First-principles data

[DFT (r2SCAN)] IrRh3In4 (Im-3m): D(E) averaged from about 0.4 eV below to about 0.4 eV above EF = 0.448 states/eV per atom, frequency of the highest optical mode at Γ in the computed cell = 206.7 cm⁻¹, excess enthalpy over a mechanical mixture of Pm-3m RhIn and Pm-3m IrIn = -6.895 meV per atom
[hybrid DFT (HSE06)] CdZn5SSe5 (Cm), +3.6% shear strain between [001] and [010]: calculated Eg^dir = 2.351 eV
[TM] Sc2BiO2 (I4/mmm), fixed Y2BiO2 cell: calculated bandgap = 0.0 eV
[PET-OMat-S (machine-learned potential)] SrMnF6 (R-3m): Voigt–Reuss–Hill shear modulus = 15.18 GPa, Young's modulus E in the Hill approximation = 41.65 GPa, C11 = 66.84 GPa, C12 = 49.49 GPa, C13 = 35.34 GPa, C33 = 119.7 GPa
[HSE06@PBE] B2NP (P-4m2): calculated Eg^dir = 1.287 eV
[HSEsol] Ta2NbTiN4 (Pmm2): D(E) averaged from about 0.2 eV below to about 0.2 eV above EF = 0.358 states/eV per atom
[HSE06+D3] Sb2S2Se (R-3m), pressurized to 3 GPa: calculated Eg^dir = 0.639 eV; vs lab value: Sb2S2Se (alloy, Pnma): band gap 1.42 eV (film, optical transmission)
[vdW-DF3-opt2] WMo2Mn (F-43m): bulk modulus B = 281 GPa